Computed values

Ag₄CuI₅ (P1̄, triclinic)
functional: r²SCAN+rVV10
rigidity modulus: 7 GPa
elastic modulus (E): 18 GPa

AlCrMoO₆ (P4₂nm, tetragonal)
functional: r²SCAN+U
largest atomic magnetic moment: 2.37 Bohr magnetons
volume magnetization μ_0M: 0.00 T
energy of the lowest non-ferromagnetic order relative to the ferromagnetic state: -3 meV per magnetic atom

ScSe (P63/mmc)
functional: anisotropic Eliashberg theory in r²SCAN
r2SCAN superconducting critical temperature from the anisotropic Eliashberg equations with any spin–orbit coupling (SOC) correction applied: 0.0 K

Cs₂GeICl₃ (Pnma, orthorhombic)
functional: DD-RSH-CAM with spin-orbit coupling
calculated bandgap energy: 4.18 eV

Ba₃LaO₄ (C2/m, monoclinic)
functional: r²SCAN
ρ(300 K) for 8 nm × 8 nm wire (r2SCAN, SOC-corrected where applicable): 58.9 uOhm cm
electron Drude lifetime τ_D at T = 300 K from r2SCAN, with spin–orbit correction if any: 11.9 fs
electrical resistivity due to phonon scattering at 77 K in the Ziman approximation, using r2SCAN with any correction for spin-orbit interaction: 4.10 uOhm cm
plasma energy ħω_p calculated with r2SCAN, including any SOC shift: 3.52 eV
(1/ρ)(dρ/dT) of the phonon-limited resistivity at 300 K in r2SCAN with any SOC correction: 0.385 % per K
maximum-to-minimum directional resistivity ratio: 1.19

LaAsO (C2/m, monoclinic)
functional: r²SCAN
rigidity modulus: 35 GPa
elastic modulus (E): 92 GPa

BaC₆Te (R3c, rhombohedral)
functional: r²SCAN
heat of formation: 1.01 eV atom⁻¹

TiNb3O6 (R-3)
functional: HSE
net spin moment: 0.00 μB/atom

Sc₂(CN₂)₃ (R3̄c, rhombohedral)
functional: r²SCAN
net spin moment: 0.00 μB/atom

kyanite (Al₂SiO₅)
functional: r²SCAN
net spin moment: 0.00 μB/atom

Ca₂InO(OH)₃ (R3m, rhombohedral)
functional: HSEsol
calculated bandgap energy: 1.42 eV

VFeSi₄ (P6₂22, hexagonal)
functional: r²SCAN
bulk modulus B: 177 GPa

Be5NiTe6 (P42/mmc)
functional: r²SCAN
cell volume per atom: 22.8 Å³/atom

AgMg₂GaSe₄ (I4̄2m, tetragonal)
functional: a fit to the RPA's screening (on r²SCAN's bands)
inverse screening length μ: 1.17 Å⁻¹

PbF4 (I4/mmm)
functional: optB86b-vdW
cell volume per atom: 15.0 Å³/atom
lab value: volume = 14.48 Å³/atom (diffraction)

hexagonal α-Al₂S₃
functional: DD-RSH-CAM
calculated bandgap energy: 4.75 eV
lab value: band gap = 4.1 eV (α, 300 K)

LaAc3Si3 (R3c)
functional: HSEsol
heat of formation: -0.66 eV atom⁻¹

V₃MoN₄ (P6̄m2, hexagonal)
functional: phonons alone in r²SCAN, at 300 K
electron mean free path λ at 300 K (r2SCAN): 16.7 nm

Sr₄TaO₆ (P4/mmm, tetragonal)
functional: r²SCAN
net spin moment: 0.00 μB/atom

NbV₂ (Fd3̄m, cubic)
functional: revTPSS
net spin moment: 0.00 μB/atom

Tc₃N (P6̄m2, hexagonal), spin-orbit: if heavy
functional: r²SCAN with the coupling to phonons
Sommerfeld constant from r2SCAN with any spin-orbit coupling correction included: 7.02 mJ/(mol K²)

ScSi₂ (Cmcm, orthorhombic)
functional: r²SCAN
net spin moment: 0.00 μB/atom

fluorite-type TmH₂
functional: GGA-PBEsol
rigidity modulus: 59 GPa
elastic modulus (E): 147 GPa

CuPd₃O₄ (Pmna, orthorhombic)
functional: r²SCAN+U, harmonic
lowest optical phonon frequency at Γ from r2SCAN+U (negative if imaginary): 98 cm⁻¹
max. phonon frequency at q = 0 (r2SCAN+U, without NAC): 647 cm⁻¹
r2SCAN+U frequency of the lowest cell-doubling zone-boundary phonon (imaginary modes listed as negative): 41 cm⁻¹
lowest phonon frequency ω_min in r2SCAN+U (negative if imaginary, otherwise set to 0): 0 cm⁻¹
highest r2SCAN+U phonon frequency: 647 cm⁻¹
centroid of the r2SCAN+U phonon DOS: 353 cm⁻¹

PdCu₂Te (I4/mmm, tetragonal)
functional: r²SCAN
volumetric mass density: 8.00 g/cm3
energy above the convex hull of competing phases: 118 meV per atom
cohesive energy (E_coh): 3.61 eV atom⁻¹
total DOS at the Fermi energy: 0.65 per eV per atom

VMoMn₂Si₂ (P6̄2m, hexagonal)
functional: r²SCAN
calculated bandgap energy: 0.00 eV

OsSiS (Pmn2₁, orthorhombic)
functional: HSE
cell volume per atom: 15.1 Å³/atom

ThGe (Cmcm, orthorhombic)
functional: r²SCAN
cell volume per atom: 26.1 Å³/atom
lab value: ThGe (Fm-3m): volume = 27.45 Å³/atom (diffraction)

YbNiC2 (Amm2)
functional: GGA-PBEsol
bulk modulus B: 146 GPa

KNa₃Ta₄Si₈O₂₈ (P1, triclinic)
functional: at 0 K, r²SCAN
maximum r_ij^S: 39.83 pm/V
maximum clamped electro-optic figure of merit n³r: 229.2 pm/V
largest clamped electro-optic figure of merit n³r/ε with ε along the field: 10.93 pm/V

SbAsTe2Se (P3m1)
functional: r²SCAN+rVV10
net spin moment: 0.00 μB/atom

SnGe3Se4 (R3)
functional: B3LYP
optical dielectric constant: 8.71
wavenumber of the lowest optical phonon at the Γ point: 43 cm⁻¹
wavenumber of the highest vibrational mode at the Brillouin zone center with TO–LO splitting: 214 cm⁻¹